Calculated properties

* BiGa3N20O56(211) in I-4: r²SCAN+rVV10 (remark: may be polar) surface formation energy 0.26 J m-2
* TiS2(0001) in P-3m1: r2SCAN meta-GGA surface formation energy 0.05 J m-2
* TaSc4N5 in R-3m: r2SCAN meta-GGA shear modulus of elasticity 168 GPa, elastic modulus 408 GPa
* Cu10BaP4 in C2/m, point defect N_i: r2SCAN meta-GGA binding energy Eb of one inserted N atom -1.18 eV, relaxation volume of one N interstitial 11.7 Å3, N-induced change in net cell magnetic moment (one atom added) 0.00 Bohr magnetons
* Ag2CO3 in P21/m: DD-r²SCANH with spin-orbit coupling excess of the smallest direct bandgap over the fundamental bandgap at the DD-r2SCANH level 0.79 eV
* Ag3BO3 in R-3c: r2SCAN meta-GGA shear modulus of elasticity 11 GPa, elastic modulus 33 GPa
* SrGeTeO6 in P312: r2SCAN meta-GGA bulk modulus K 112 GPa
* Ba2Zn2(PO4)2(SeO3) in P21/c: an estimate of Ce³⁺'s light (r²SCAN+U ΔSCF and a learned potential's force constants) estimated Ce³⁺ Stokes shift 0.36 eV, estimated PL linewidth of each Ce(III) doublet component at T = 300 K 235 meV